First-principles data

1. aluminum vanadium oxide AlV<sub>2</sub>O<sub>4</sub> in No. 227: r²SCAN calculated band gap 0.00 eV
2. Bi2Te2S in R-3m: HSE06+D3 calculated band gap 0.44 eV; vs observed: band gap = 0.22 eV (polycrystal, from the Seebeck coefficient against temperature)